Calculated properties

When rutile SnO2 (P42/mnm) is calculated with r2SCAN meta-GGA (remark: without LO-TO splitting), the top optical phonon is 765 cm⁻¹. In experiments on SnO2 (P42/mnm), the highest zone-centre phonon is 773 cm⁻¹ (rutile (cassiterite), Raman).

When alpha-Ta is calculated with LDA+SOC, the density of states within about 0.4 eV of the Fermi level is 1.406 states/eV per atom.

We ran Stillinger-Weber (force field) on ordered HgS0.2Se0.8 (R3m) and found that its volume is 27 Å³ per atom.

We ran r2SCAN+rVV10 on Pt2Se2ClF3 (P1) and found that its bulk modulus is 27 GPa.

We ran HSE12s on B5PAs2Sb2 (Imm2) and found that its mean electron mass is 0.34 electron masses.

When KHF (C2/m) is calculated with HSE06+BSE, the binding energy of the lowest direct exciton is 2.329 eV, the energy of the lowest bright exciton is 5.798 eV and the refractive index at 589 nm with excitons is 1.470.

We ran HSE06 hybrid DFT on NaCdBi (F-43m) and found that its volume is 30 Å³ per atom.

We ran MACE-MPA-0 (machine-learned potential) on ordered Zr0.25Ti0.75N (Pmmm) and found that its energy of formation is -1.7 eV per atom.

When Au2SiSb (R3m) is calculated with DFT (PBEsol), the resistivity at 300 K is 29 μΩ cm.

We ran r2SCAN meta-GGA on Zr4Al (I4/m) and found that its lattice constant a is 7.088 Å, its lattice constant c is 4.313 Å, its density is 6.006 g/cm³, its mean distance to the nearest neighbour is 3.034 Å and its mean distance from Al to its 12 nearest neighbours is 3.119 Å.

When ordered Mg0.5Hg0.5S (Cm) is calculated with HSE06 hybrid DFT, the theoretical smallest direct gap is 2.518 eV.

We ran GW (G₀W₀@r2SCAN) on ordered Si0.5Ge0.5 (Imm2) (under biaxial strain of -0.8% in the (001) plane) and found that its theoretical smallest direct gap is 1.022 eV.